Computed values

According to HSE06+D3(BJ), ordered HfS1.5Te0.5 (C2/m, No. 12) has a computed smallest direct gap of 0.614 eV. At the rVV10 level, NbMn2Fe (P4/mmm, No. 123) shows a K_u of -1.284 MJ/m³, an orbital magnetic moment of the most magnetic element of 0.054 μ_B, a Poisson's ratio (Voigt–Reuss–Hill average) of 0.336, an isotropic aggregate V_P of 6.096 km/s, a S-wave velocity of the polycrystalline material of 3.028 km/s and a θ_D from elastic constants of 429.1 K. According to r²SCAN, ZrCr2AlC2 (P6_3/mmc, No. 194) has an average volume per atom of 12.5 Å^3/atom. At the vdW-DF3-opt2 level, C6H6N2O4S (Cc) (+2.25% shear strain between [001] and [010]) shows a computed smallest direct gap of 2.748 eV. According to CAM-B3LYP, CuAs2O6 (P-1, No. 2) (uniaxially strained by -2.4% along [010], zero transverse strain) has a magnetization M of 0.11 μ_B/atom. According to BEEF-vdW, C10H12N2O4 (P-1) has a computed smallest direct gap of 4.393 eV. According to r2SCAN+D3(BJ), ordered Ga0.25Al0.75Sb0.25P0.25As0.5 (Imm2, No. 44) (Imm2 ordered phase, 100% dissimilar pairs) has a formation enthalpy of -0.46 eV atom⁻¹. At the r2SCAN+SOC level, CsTaO3 (Pm-3m) shows a computed smallest direct gap of 1.990 eV. At the HLE16 level, BaSr2Mg3O6 (C2) shows a directionally averaged hole effective mass (harmonic mean) of 3.608 mₑ. At the PBEsol+DMFT level, Mn2FeGe (P4/mmm, No. 123) shows a maximum long-time d-shell magnetic moment in the paramagnetic phase of 2.143 μ_B and a max. instantaneous d moment of 2.739 μ_B. At the LMBJ level, LaMnSbO6 (P312, No. 149) (9 GPa) shows a computed VBM–CBM gap of 3.73 eV. According to PET-OMat-S (machine-learned potential), Cu2HgSnS4 (Ama2, No. 40) has a formation enthalpy of -0.24 eV atom⁻¹. At the r²SCAN level, Co2AgCu (P4mm, No. 99) (remark: without LO-TO splitting) shows a highest phonon wavenumber at q = 0 (without LO–TO splitting) of 255 cm^-1. At the GW (G0W0@r2SCAN) level, CaAl2S4 (I422, No. 97) (ε_[100] = -1.6%, uniaxial) shows a computed smallest direct gap of 5.624 eV. As measured, CaAl2S4 (Fddd) has an optical gap of 4.83 eV (at 13 K, by optical absorption, on a single crystal). According to rev-vdW-DF2, AlGa5N5As (P3m1, No. 156) (6 GPa) has a DOS within ~0.4 eV of E_F of 0.147 states/eV per atom. At the PET-OMat-S (machine-learned potential) level, AgCu3In (P-1) shows a K_0 of 93 GPa.